Simulation summary

- monoclinic OsSe2Br12 (C2/m): rVV10 volume 31 Å³/atom
- cubic CoIn2 (Fm-3m), in the PdIn2 lattice: r2SCAN meta-GGA density of states within about 0.2 eV of the Fermi level 0.527 states/eV per atom, mean Fermi velocity 7.075 10⁵ m/s, spin polarisation near the Fermi level -34.16 %, largest spin moment on one atom 1.841 μB
- 15R-ZnS (R3m): GGA-PBEsol volume 19 Å³/atom; vs experiment: volume = 19.85 Å³/atom (15-layer polytype, diffraction)
- alpha-CdSO4: PBE0@PBE calculated smallest direct gap 6.287 eV